Computed values

Formula, Symmetry, Case, measured, Functional, Remark, Result
GaSb-I, -, -, -, DFT-PBE, -, volume 30.0 Å³ per atom
rhombohedral ZnMgSi2O6, No. 146, -, -, DFT (LDA), -, elastic Debye temperature 787.1 K
triclinic BiSbAs2O10, No. 2, (100) in-plane biaxial strain of +2%, -, WC, doubtful, hole mass (harmonic mean over directions) 3.038 m_e
trigonal MgCd3Se2Te2, No. 156, -, -, HSE06@PBE, -, theoretical smallest direct gap 1.154 eV
Al2PAs, R3m, at 1.5 GPa, -, DFT-PBEsol, -, volume 21.3 Å³ per atom
tetragonal SnSrNa2S4, No. 121, -, -, PET-MAD-S 1.6 (machine-learned potential), -, elastic constant C11 64.89 GPa; elastic constant C12 10.74 GPa; elastic constant C13 18.09 GPa; elastic constant C33 53.88 GPa; elastic constant C44 7.85 GPa
tetragonal Co6PtFe, No. 123, applied [001]–[100] shear of +1.8%, -, MACE-MPA-0 (machine-learned potential), -, energy relative to the unstrained cell 1.484 meV/atom; shear stress 2.245 GPa
orthorhombic MnCdO2, No. 47, -, -, revPBE, -, density of states within about 0.4 eV of the Fermi level 0.054 states/eV per atom; largest spin moment on one atom 4.448 μB
trigonal Pt3NbSSe7, No. 156, -, -, PET-OMat-S (machine-learned potential), doubtful: it includes the strain energy of another functional's geometry, formation energy -0.49 eV per atom
monoclinic BaPO3, No. 14, -, -, HSE06@PBE, -, theoretical band gap 6.67 eV
wurtzite BN, -, (11-20) in-plane biaxial strain of +1.6%, "unstrained BN (hexagonal layered (h-BN), P63/mmc): highest zone-centre phonon = 1365 cm⁻¹ (powder, Raman spectroscopy)", DFT-PBEsol, without LO-TO splitting, highest zone-center phonon frequency 1096 cm⁻¹
monoclinic ordered SnS0.25Se0.75, No. 6, -, -, rev-vdW-DF2, -, mean electron effective mass 0.17 electron masses
orthorhombic MnAg2O3, No. 36, -, -, DFT-r2SCAN, -, largest spin moment on one atom 3.000 μB
orthorhombic SnCa2Sb, No. 38, (010) in-plane biaxial strain of +0.8%, -, MACE-MPA-0 (machine-learned potential), -, "energy relative to the unstrained cell 0.861 meV/atom; mean in-plane stress, positive in tension 0.562 GPa"
Ge5Si3, Cm, -, -, Tersoff (force field), -, volume 21.6 Å³ per atom
orthorhombic Pd2CoFe, No. 65, -, -, DFT (LDA), -, net magnetic moment 1.39 μB per atom